crystal; symmetry; case; functional; remark; result; experiment
monoclinic S2Te; C2, monoclinic; -; PBEsol on HSE06 bands + SOC; -; "one-third of the trace of the electron mobility tensor at 300 K 19.84 cm²/Vs; p-type carrier mobility at 300 K (orientational average) 53.36 cm²/Vs"; -
rhombohedral BP; R-3m, rhombohedral; -; PBEsol on HSE06 bands + SOC; -; "one-third of the trace of the electron mobility tensor at 300 K 520.3 cm²/Vs; electron mobility perpendicular to the c axis at 300 K 432.7 cm²/Vs; electron mobility (∥ c, 300 K) 695.5 cm²/Vs"; "BP (F-43m): electron mobility 120 cm²/(V s) (300 K, drift mobility, purest material); BP (zincblende, F-43m): electron mobility 40 cm²/(V s) (300 K, approximate)"
chalcopyrite MgN2Si; I-42d, tetragonal; (001)-plane biaxial strain: +1%; PBEsol on HSE06 bands + SOC; -; "one-third of the trace of the electron mobility tensor at 300 K 255.2 cm²/Vs; 300 K electron mobility averaged within the strain plane 262.9 cm²/Vs; electron drift mobility at 300 K, perpendicular to the strain plane 239.7 cm²/Vs"; -
PbO; P213; -; PBEsol on HSE06 bands + SOC; -; one-third of the trace of the electron mobility tensor at 300 K 20.79 cm²/Vs; PbO (P4/nmm): electron mobility 100 cm²/(V s) (300 K, Hall mobility, Hall effect)
trigonal AlGaN4Sc2; P3m1, trigonal; -; PBEsol on HSE06 bands + SOC; -; "one-third of the trace of the electron mobility tensor at 300 K 489.7 cm²/Vs; electron mobility perpendicular to the c axis at 300 K 623.7 cm²/Vs; electron mobility (∥ c, 300 K) 221.8 cm²/Vs"; -
CdTe; -; -; PBEsol on HSE06 bands + SOC; -; "one-third of the trace of the electron mobility tensor at 300 K 1176 cm²/Vs; electron mobility μe in the loading direction at T = 300 K 1176 cm²/Vs; mean electron mobility transverse to the applied stress at 300 K 1176 cm²/Vs; p-type carrier mobility at 300 K (orientational average) 87.68 cm²/Vs; μh along the stress axis at 300 K 87.68 cm²/Vs; average μh normal to the stress axis at 300 K 87.68 cm²/Vs"; electron mobility 1000 cm²/(V s) (zinc blende, approximate), hole mobility 100 cm²/(V s) (zinc blende, approximate)
tetragonal Al2PSb; P-4m2, tetragonal; (110)-plane biaxial strain: +1%; PBEsol on HSE06 bands + SOC; -; "one-third of the trace of the electron mobility tensor at 300 K 713.5 cm²/Vs; 300 K electron mobility averaged within the strain plane 773.6 cm²/Vs; electron drift mobility at 300 K, perpendicular to the strain plane 593.3 cm²/Vs; p-type carrier mobility at 300 K (orientational average) 717.3 cm²/Vs; hole mobility μh normal to the plane of strain at 300 K 897.0 cm²/Vs"; -
trigonal AsB3PSb; P3m1, trigonal; +1.6% [0001] uniaxial strain; PBEsol on HSE06 bands + SOC; -; "one-third of the trace of the electron mobility tensor at 300 K 760.6 cm²/Vs; electron mobility μe in the loading direction at T = 300 K 854.8 cm²/Vs; mean electron mobility transverse to the applied stress at 300 K 713.5 cm²/Vs; p-type carrier mobility at 300 K (orientational average) 2055 cm²/Vs; μh along the stress axis at 300 K 645.9 cm²/Vs; average μh normal to the stress axis at 300 K 2760 cm²/Vs"; -
tetragonal CGeSi2; I-42d, tetragonal; (001)-plane biaxial strain: -1.5%; PBEsol on HSE06 bands + SOC; -; "one-third of the trace of the electron mobility tensor at 300 K 1899 cm²/Vs; 300 K electron mobility averaged within the strain plane 2559 cm²/Vs; electron drift mobility at 300 K, perpendicular to the strain plane 580.3 cm²/Vs; p-type carrier mobility at 300 K (orientational average) 66.70 cm²/Vs; 300 K average hole mobility in the plane of the applied strain 60.89 cm²/Vs; hole mobility μh normal to the plane of strain at 300 K 78.32 cm²/Vs"; -
tetragonal Ca3STe2; I4/mmm, tetragonal; -; PBEsol on HSE06 bands + SOC; -; "one-third of the trace of the electron mobility tensor at 300 K 62.15 cm²/Vs; electron mobility perpendicular to the c axis at 300 K 71.29 cm²/Vs; electron mobility (∥ c, 300 K) 43.88 cm²/Vs; p-type carrier mobility at 300 K (orientational average) 65.44 cm²/Vs; μh,ab (300 K) 78.90 cm²/Vs; μh (∥ c, 300 K) 38.54 cm²/Vs"; -
Be3ZnSe4; P-43m; +1.5% biaxial strain in the (110) plane; PBEsol on HSE06 bands + SOC; -; "one-third of the trace of the electron mobility tensor at 300 K 173.2 cm²/Vs; 300 K electron mobility averaged within the strain plane 184.6 cm²/Vs; electron drift mobility at 300 K, perpendicular to the strain plane 150.4 cm²/Vs; p-type carrier mobility at 300 K (orientational average) 137.7 cm²/Vs; 300 K average hole mobility in the plane of the applied strain 85.71 cm²/Vs; hole mobility μh normal to the plane of strain at 300 K 241.6 cm²/Vs"; -
1T-HfS2; P-3m1, trigonal; -; PBEsol on HSE06 bands + SOC; -; "one-third of the trace of the electron mobility tensor at 300 K 28.57 cm²/Vs; electron mobility perpendicular to the c axis at 300 K 36.82 cm²/Vs; electron mobility (∥ c, 300 K) 12.06 cm²/Vs; p-type carrier mobility at 300 K (orientational average) 21.78 cm²/Vs; μh,ab (300 K) 9.007 cm²/Vs; μh (∥ c, 300 K) 47.32 cm²/Vs"; -
cubic Al3GaN4; P-43m, cubic; -; PBEsol on HSE06 bands + SOC; -; "one-third of the trace of the electron mobility tensor at 300 K 468.9 cm²/Vs; 300 K electron mobility averaged within the strain plane 468.9 cm²/Vs; electron drift mobility at 300 K, perpendicular to the strain plane 468.9 cm²/Vs; p-type carrier mobility at 300 K (orientational average) 30.56 cm²/Vs; 300 K average hole mobility in the plane of the applied strain 30.56 cm²/Vs; hole mobility μh normal to the plane of strain at 300 K 30.56 cm²/Vs"; Al0.75Ga0.25N (alloy, P63mc): electron mobility 26 cm²/(V s) (film, doped, 5.6e+18 carriers per cm³, 295 K, Hall mobility, Hall effect)
rock salt MgSe; Fm-3m, cubic; (110)-plane biaxial strain: +3%; PBEsol on HSE06 bands + SOC; -; "one-third of the trace of the electron mobility tensor at 300 K 116.3 cm²/Vs; 300 K electron mobility averaged within the strain plane 117.4 cm²/Vs; electron drift mobility at 300 K, perpendicular to the strain plane 114.1 cm²/Vs; p-type carrier mobility at 300 K (orientational average) 33.27 cm²/Vs; 300 K average hole mobility in the plane of the applied strain 17.57 cm²/Vs; hole mobility μh normal to the plane of strain at 300 K 64.66 cm²/Vs"; -
B2PAs; P-4m2; -; PBEsol on HSE06 bands + SOC; doubtful; "one-third of the trace of the electron mobility tensor at 300 K 868.9 cm²/Vs; electron mobility perpendicular to the c axis at 300 K 801.3 cm²/Vs; electron mobility (∥ c, 300 K) 1004 cm²/Vs; p-type carrier mobility at 300 K (orientational average) 2406 cm²/Vs; μh,ab (300 K) 2308 cm²/Vs; μh (∥ c, 300 K) 2601 cm²/Vs"; -
CsCl-type BaTe; -; (001)-plane biaxial strain: -1%; PBEsol on HSE06 bands + SOC; -; "one-third of the trace of the electron mobility tensor at 300 K 58.33 cm²/Vs; 300 K electron mobility averaged within the strain plane 52.27 cm²/Vs; electron drift mobility at 300 K, perpendicular to the strain plane 70.44 cm²/Vs; p-type carrier mobility at 300 K (orientational average) 61.50 cm²/Vs; 300 K average hole mobility in the plane of the applied strain 74.05 cm²/Vs; hole mobility μh normal to the plane of strain at 300 K 36.40 cm²/Vs"; -